DFT results

Ti₂CS in No. 194 by LDA (remark: doubtful: it includes the strain energy of another functional's geometry) → heat of formation -1.6 eV per atom
Ru₂CB in No. 166 by r²SCAN → heat of formation 0.5 eV per atom
PtIr₃Sn₄ in No. 146 by PET-OMat-S (machine-learned potential) → volume per atom 19 Å^3/atom
MnFePtNi in No. 47 by PBE → magnetic moment 1.8 μB/atom
MoReSe4 in Cm, on the lattice of MoReS4 by optB88-vdW → N(E) within ~0.2 eV of E_F 0.376 states/eV per atom
GeSi₂C₃ in No. 186 by HSEsol → calculated E_g 2.8 eV
PbVO₃ in No. 99, -0.8% (110) biaxial strain by PET-OMat-S (machine-learned potential) → volume per atom 14 Å^3/atom; vs observed: unstrained PbVO3 (P4mm): volume = 13.45 Å³/atom (90 K, diffraction)
ScLa₂AlO₆ in No. 146 by PBE → lowest ω_opt(Γ) (< 0 if imaginary) 113.8 1/cm